DFT results

tetragonal ordered Ba0.5Sr0.5B2C2 in P4/m, no. 83 by DFT (r2SCAN) -> V/N 12.7 A^3/atom
YNiIn2 in Cmcm by DFT (r2SCAN) -> V/N 20.6 A^3/atom; vs measured: volume 20.52 Å³/atom (diffraction)
trigonal In2N2Sc3Zr in P3m1, no. 156 by DFT (r2SCAN) -> V/N 17.2 A^3/atom
monoclinic ordered K1.5Na0.5AuAs in P21/m, no. 11 by r2SCAN+rVV10 -> V/N 27.0 A^3/atom
tetragonal H5LaNaRh in P4/nmm, no. 129 by DFT (r2SCAN) -> V/N 12.8 A^3/atom
B2 SnTe by DFT (r2SCAN) -> V/N 29.3 A^3/atom; vs measured: SnTe (Fm-3m): volume 31.45 Å³/atom (diffraction)
trigonal Au3BiTl2 in P3m1, no. 156 by DFT-PBE -> V/N 26.6 A^3/atom
triclinic Ca2F18TiV2 in P-1, no. 2 by DFT (r2SCAN) -> V/N 14.1 A^3/atom
BaSrBi6 in Fm-3m by r2SCAN+rVV10 -> V/N 32.5 A^3/atom
hexagonal MgPd2Sn in P63/mmc, no. 194 by DFT (r2SCAN) -> V/N 18.2 A^3/atom
zincblende NTc by r2SCAN+rVV10 -> V/N 11.7 A^3/atom
tetragonal Ge3LaPd in I4mm, no. 107 by DFT (r2SCAN) -> V/N 20.3 A^3/atom